DFT results

PET-OMat-S (machine-learned potential) run on Y3Co2Ni (P4/mmm) finished: elastic constant C44 = 32.55 GPa, Poisson's ratio (Hill average) = 0.308, longitudinal speed of sound in a polycrystal = 4.574 km/s, transverse speed of sound in a polycrystal = 2.408 km/s, elastic Debye temperature = 300.7 K
GGA-PBEsol run on CdGeN2 (I-42d), (110) surface, 3.5 Å film finished: electron affinity = 4.2 eV
GGA-PBEsol run on Nb4W2Co8CuAg (Fmmm) finished: volume = 13 Å³ per atom
TASK run on B3 MgTe, Zr replacing Mg (ZrMg), 1 out of 16 finished: net spin moment of the cell = 1.99 μB, largest spin moment on one atom = 1.345 μB
GGA-PBEsol run on (100)-oriented NiAl2 surface (I4/mmm), thickness t = 8.0 Å finished: density of states within about 0.2 eV of the Fermi level = 0.619 states/eV per atom
r²SCAN run on Co2FeGe (Pm-3m) finished: net moment = 1.5 μB per atom [measured: Co2FeGe (Heusler, Fm-3m): saturation moment per atom 1.48 μB]
rev-vdW-DF2 run on Pt3TeSe4S (Cm) finished: volume = 21 Å³ per atom
LDA run on B1 PuS, N replacing S (NS), 1 out of 16 (remark: doubtful: it includes the strain energy of another functional's geometry) finished: substitution energy = 1.4 eV
HSE run on (10-10)-oriented CaCu2Ge surface (P63/mmc), thickness t = 3.6 Å (remark: doubtful) finished: density of states within about 0.2 eV of the Fermi level = 0.249 states/eV per atom
PBEsol+DMFT run on (0001)-oriented Fe3Pt surface (P63/mmc), thickness t = 19.2 Å finished: largest lasting moment of a d shell in the paramagnet = 2.546 μB, largest instantaneous moment of a d shell = 2.790 μB
r²SCAN run on ZrPtZnIn (F-43m), (110) surface, 4.6 Å film finished: work function = 4.4 eV
rVV10 run on TiCo2Pt (P4/mmm), Au substituting for Pt, 25% Au finished: density of states within about 0.4 eV of the Fermi level = 0.896 states/eV per atom, spin polarisation near the Fermi level = -49.62 %, net spin moment of the cell = 6.3 μB, largest spin moment on one atom = 0.990 μB
HSE run on (100)-oriented CaRh2Si2 surface (I4/mmm), thickness t = 6.1 Å finished: calculated band gap = 0.0 eV
MVS run on (010)-oriented Ca3YZr2N6 surface (C2/m), thickness t = 10.0 Å finished: work function = 3.9 eV
GGA-PBEsol run on GaAlSe3, neutral vacancy on the Ga sublattice (VGa) in a sheet, supercell of 30 atoms (remark: doubtful) finished: work function = 5.3 eV
MS-PBEl run on InAsS (P21/m), Cd replacing In (CdIn), 1 out of 8 (remark: doubtful: it includes the strain energy of another functional's geometry) finished: substitution energy = 0.2 eV
PBEsol+DMFT run on CuTa2O6 (Immm), W replacing Ta (WTa), 1 out of 8 finished: largest lasting moment of a d shell in the paramagnet = 0.826 μB, largest instantaneous moment of a d shell = 0.947 μB
HSE run on (001)-oriented VGa2Al8 surface (P-1), thickness t = 6.9 Å finished: calculated band gap = 0.0 eV
HSE run on CaTiO3 (Imma), neutral vacancy on the Ti sublattice (VTi), supercell of 40 atoms finished: calculated widest gap near the Fermi level = 1.803 eV, calculated gap between filled and empty levels = 0.000 eV, net spin moment of the cell = 4 μB, largest spin moment on one atom = 0.774 μB [measured: undoped CaTiO3 (orthorhombic perovskite, Pnma): band gap 3.5 eV]
GGA-PBEsol run on CsK2OCl (P4/mbm) finished: bulk modulus = 19 GPa
r2SCAN+SOC run on ZrPtGe (P63mc) finished: density of states within about 0.2 eV of the Fermi level = 0.226 states/eV per atom
GGA-PBEsol run on Ca4RhAu3 (R-3m) finished: bulk modulus = 61 GPa
r²SCAN run on Sr2PdNiAs4 (Pm), Cu replacing Pd (CuPd), 1 out of 4 finished: substitution energy = 0.8 eV
SevenNet-0 (machine-learned potential) run on α-CsReO4 (I41/amd) finished: volume = 23 Å³ per atom